First-principles data

monoclinic Bi3FeMo2O12 was studied in r²SCAN, corrected for spin-orbit coupling, where its formation enthalpy equals -1.70 eV atom⁻¹. Within r²SCAN, K4Ge(P2S6)2 in C2/c is found to have a formation enthalpy of -0.79 eV atom⁻¹. Within LAK, Fe1 Na1 O2 in No. 33 is found to have a spin moment per Fe atom of 3.65 μB. Measurements on Fe1 Na1 O2 (Pna21) find an ordered moment of 4.2 μB (β, for Fe, 290 K). Within r²SCANh, K2 Te1 in No. 225 is found to have an atomic volume of 45.6 A^3/atom. In experiments on K2 Te1 (Fm-3m), the volume is 45.15 Å³/atom (diffraction). matlockite-type BiOCl (at the r2SCAN+rVV10 geometry) was studied in QSGW, where its computed direct gap Eg^dir equals 5.23 eV. Measurements on it find a smallest direct gap of 3.5 eV (298 K, optical absorption). Within optB88-vdW, Ni1 S5 Ta2 in No. 63 is found to have a lattice constant a of 3.427 Å, a lattice parameter b of 12.217 Å and a unit-cell parameter c of 15.196 Å. In experiments on it, a = 3.415, b = 12.146, c = 15.097 Å (orthorhombic, earlier experimental structure determination, on the paper's own axes). P2 Se6 Sn2 in No. 14 was studied in GGA-PBE, where its atomic volume equals 27.2 A^3/atom. In experiments on P2 Se6 Sn2 (P21/c), the volume is 25.25 Å³/atom (diffraction). beta-Ga2Se3 in Cc was studied in vdW-DF-cx, where its formation enthalpy equals -0.55 eV atom⁻¹. In experiments on Ga2Se3 (phase not stated), the formation enthalpy is -406 kJ/mol.